According to PET-OMAD-S (machine-learned potential), ordered InP<sub>0.5</sub>As<sub>0.5</sub> [#156] has an enthalpy of formation of -0.2 eV/atom.

According to DFT-LDA, BaPbZr2O6 [Cmmm] (remark: without LO-TO splitting) has a highest-frequency Γ mode without LO–TO splitting of 779 1/cm.

According to PBE+D3(BJ), ScIn2P2As [P-6m2] has a lattice parameter a of 4.437 Å, a c-axis lattice parameter of 9.558 Å, a ρ of 4.193 g/cm^3 and an avg. NN distance r<sub>NN</sub> of 2.562 Å.

Experimentally, unstrained FeAsS (P21/c) has a volume of 14.62 Å³/atom (diffraction). At the DFT (PBEsol) level, arsenopyrite FeAsS (-0.75% equibiaxial strain in (001)) shows an average volume per atom of 14 Å³ per atom.

At the rSCAN level, SnMg<sub>3</sub>Si<sub>2</sub>N<sub>6</sub> [#157] ((11-20) plane strained biaxially by +2%, remaining dimensions unchanged) shows a calculated band-gap energy of 0.6 eV.

In the lab, PdS2 (Pbca) shows a band gap of 0.7 eV. At the DFT-LDA level, orthorhombic PdS<sub>2</sub> [#61] shows a calculated band-gap energy of 0.0 eV.

At the PET-MAD-S 1.6+D3(BJ) (machine-learned potential) level, W4Se5Te3 [P3m1] shows an enthalpy of formation of -0.4 eV/atom.

At the PET-MAD-S 1.6 (machine-learned potential) level, GaIn<sub>2</sub>PSb<sub>2</sub> [#156] shows a B<sub>0</sub> of 50 GPa.

According to DFT (PBEsol), CeNiPdAl3 [P63/mmc] has a ρ of 6.387 g/cm^3, an avg. NN distance r<sub>NN</sub> of 2.648 Å, a lattice parameter a of 5.310 Å, a c-axis lattice parameter of 8.224 Å and an average of the 18 shortest interatomic distances from the Ce site of 3.261 Å.

According to DFT-LDA, NiCo<sub>2</sub>Fe<sub>2</sub> [#160] (-1.5% [11-20] uniaxial strain) has a density of electronic states g(E) within roughly 0.2 eV on either side of the Fermi level of 1.286 states/eV per atom, a near-E<sub>F</sub> spin polarization of -22.36 % and a maximum local spin moment of 2.223 Bohr magnetons.

According to MACE-MPA-0 (machine-learned potential), MnBaSb<sub>2</sub> [#139] (-1.5% [001] uniaxial strain) has an E(ε) − E(0) of 0.994 meV/atom and an axial stress under uniaxial loading (tensile positive) of -0.669 GPa.

According to PBE+D3, Al<sub>2</sub>Ga<sub>3</sub>N<sub>2</sub>Sb<sub>3</sub> [#44] has an enthalpy of formation of -0.1 eV/atom.

At the DFT (PBEsol) level, Ru<sub>2</sub>MoNb [#123] (+1.5% equibiaxial strain in (100)) shows a calculated band-gap energy of 0.0 eV.

At the GW (G₀W₀@PBEsol) level, ordered WSe<sub>1.5</sub>Te<sub>0.5</sub> [#156] shows a calculated band-gap energy of 1.2 eV.

At the DFT (PBEsol) level, Zn<sub>3</sub>CuO<sub>4</sub> [#8] shows an enthalpy of formation of -1.2 eV/atom.

At the r2SCAN meta-GGA level, FeMn<sub>2</sub>Rb<sub>5</sub>O<sub>6</sub> [#122] shows a magnetic moment of 0.4 μB/atom.

At the PET-MAD-S 1.6 (machine-learned potential) level, ZnPbS<sub>2</sub> [#160] (remark: without LO-TO splitting) shows a highest-frequency Γ mode without LO–TO splitting of 305 1/cm.

According to r2SCAN meta-GGA, a sheet of Re2SSe3 has an avg. NN distance r<sub>NN</sub> of 2.445 Å, an out-of-plane distance between the outermost atoms of 3.504 Å, a lattice parameter a of 3.129 Å, a lattice parameter b of 5.890 Å and an average of the 6 shortest interatomic distances from the Re site of 2.505 Å.

At the DFT-LDA level, 1T-TiSe<sub>2</sub> [#164] shows a density of electronic states g(E) within roughly 0.2 eV on either side of the Fermi level of 0.323 states/eV per atom and an average Fermi velocity of 3.944 10⁵ m/s.

At the SevenNet-0 (machine-learned potential) level, Ni<sub>3</sub>IrGeSi<sub>3</sub> [#6] (remark: without LO-TO splitting) shows a highest-frequency Γ mode without LO–TO splitting of 375 1/cm.

At the DFT (PBE) level, a 2D form of ordered W<sub>0.5</sub>Mo<sub>0.5</sub>O<sub>3</sub> (uniaxial Δa/a<sub>0</sub> = +1.2%, with a the shortest lattice vector) (remark: doubtful) shows an ionisation energy of 8.1 eV.

At the rigid-ion Morse (force field) level, rutile-type SiO<sub>2</sub> shows an E − E(Cmce) of 161.4 meV/atom.

According to MACE-MPA-0 (machine-learned potential), Ti<sub>3</sub>PbBa<sub>2</sub>O<sub>9</sub> [#35] (remark: without LO-TO splitting) has a highest-frequency Γ mode without LO–TO splitting of 718 1/cm.

At the DFT (PBE) level, tetragonal LaOCl [P4/nmm] (+1.5% biaxial strain in the (001) plane) shows a calculated direct gap E<sub>g</sub>,dir of 4.169 eV.

According to GLLB-SC, SiGe [P-3m1] has a calculated direct gap E<sub>g</sub>,dir of 0.644 eV.

At the DFT (PBEsol) level, TiSiC<sub>2</sub> [#186] shows an effective mass of electrons of 0.66 mₑ.

According to r2SCAN meta-GGA, VTaO<sub>5</sub> [#62] (-3.6% equibiaxial strain in (001)) has a maximum distance from V to its first-shell neighbors of 1.726 Å and a strain along the (001) plane normal of 4.269 %.

At the PET-MAD-S 1.6 (machine-learned potential) level, TiWO<sub>4</sub> [#65] (remark: without LO-TO splitting) shows a highest-frequency Γ mode without LO–TO splitting of 695 1/cm.

According to PBE+U, NiGa2O4 [R3m] (+2.25% uniaxial strain along [0001]) has a maximum local spin moment of 1.793 Bohr magnetons.

According to DFT (PBE), NbAlO<sub>4</sub> [#44] ((001) plane strained biaxially by +3%, remaining dimensions unchanged) (remark: doubtful) has a hole effective mass (harmonic mean over directions) of 1.801 mₑ.

At the r2SCAN meta-GGA level, NiCoF<sub>6</sub> [#102] shows a maximum local spin moment of 1.790 Bohr magnetons.

At the GLLB-SC level, cubic In<sub>2</sub>Ge<sub>2</sub>O<sub>7</sub> (remark: doubtful) shows a hole effective mass (harmonic mean over directions) of 2.279 mₑ.